Computed values

Calculations on ScNi6Al6 [Immm] with PBE yield a formation energy of -0.60 eV/atom.

Calculations on L12 FePt₃ with revPBE (remark: not the ground state; doubtful: it includes the strain energy of another functional's geometry) yield a formation energy of -0.23 eV/atom. As measured, it has a formation enthalpy of -82.78 kJ/mol (high-temperature direct synthesis calorimetry).